Calculated properties

Compound	Symmetry	System	Functional	Atomic volume [Å³ per atom]	measured
SnGe5N8	R-3m	+1% uniaxial strain along [1-100]	DFT-PBE	11	-
AlRhMo	Pmmm	-	DFT-PBEsol	17	-
nickel monosilicide (NiSi)	Fm-3m	-	GFN1-xTB (tight binding)	14	NiSi (Pnma): volume = 12.10 Å³/atom (diffraction)
AlB2-type hafnium diboride	P6/mmm	P = 16 GPa	DFT-PBE	9	HfB2 (P6/mmm) at ambient pressure: volume = 9.90 Å³/atom (diffraction)
Al3In3Ag2Co2	Pm	under biaxial strain of -4.5% in the (001) plane	PET-OMat-S (machine-learned potential)	18	-
Hf2TiSiO8	Cmm2	-	DFT-PBE	11	-
Sr3HfTi2O9	P4/mmm	-	SevenNet-l3i5 (machine-learned potential)	13	-
B4AlP4As	Imm2	-	GFN1-xTB (tight binding)	14	-